First-principles data

compound & symmetry & system & measured & functional & remark & result \\
\hline
Ge3Si & P-6m2 & neutral Ge vacancy (site 3 of 3), 32-atom cell, Ge-rich & - & LDA & doubtful: it includes the strain energy of another functional's geometry & formation enthalpy 2.40 eV \\
In$_4$Ga$_2$P$_3$As$_3$ & Cm & - & - & PBE & - & average volume per atom 26.1 Å³/atom \\
CsCl-type rhodium aluminide & - & - & a = 2.986 Å (CsCl type), density 8.1 g/cm³ (X-ray) & PBE & - & unit-cell parameter a 3.009 Å; ρ 7.914 g/cm^3; mean nearest-neighbor separation 2.606 Å; shortest nearest-neighbor distance 2.606 Å \\
Mn2ZnS3 & Immm & (001) surface, 21.4 Å film & - & HSE03 & not the ground state & maximum spin magnetic moment on a single atom 4.366 μ_B \\
MgO & Fm-3m & neutral O vacancy, 32-atom cell & - & r2SCAN & - & mean outward displacement of first-shell atoms from the defect site 0.012 Å; maximum host-atom displacement 0.012 Å \\
In5GaPSb2As3 & Cm & - & - & WC & - & formation energy from the elements -0.15 eV atom⁻¹ \\
Al8P6SbAs & R3m & - & - & PET-OMAD-S (machine-learned potential) & - & average volume per atom 21.7 Å³/atom \\
ordered Na$_{0.5}$Li$_{0.5}$Ta$_{0.5}$Nb$_{0.5}$S$_3$ & R3 & - & - & PBE & - & average volume per atom 20.8 Å³/atom \\
lithium iron arsenide (LiFeAs) & P4/nmm & neutral As vacancy defect, simulation box of 24 atoms & - & PBEsol & doubtful & density of states within about 0.4 eV of the Fermi energy 0.559 states/eV per atom; electron spin polarization in an energy window around E$_F$ -11.27 %; total magnetization of the cell 5.072 μ_B; maximum spin magnetic moment on a single atom 2.044 μ_B \\
(110) CoNiAl$_2$ surface & P4/mmm & film 6.1 angstroms in thickness & - & PBE & - & mean nearest-neighbor separation 2.446 Å; vertical distance between the film's topmost and bottommost nuclei 4.264 Å; shortest nearest-neighbor distance 2.399 Å \\
Pb & Fm-3m & - & volume 30.33 Å³/atom (diffraction) & PBEsol & - & average volume per atom 30.0 Å³/atom \\
CdHgS2 & P3m1 & - & - & PBE+D3(BJ) & - & formation energy from the elements -0.50 eV atom⁻¹ \\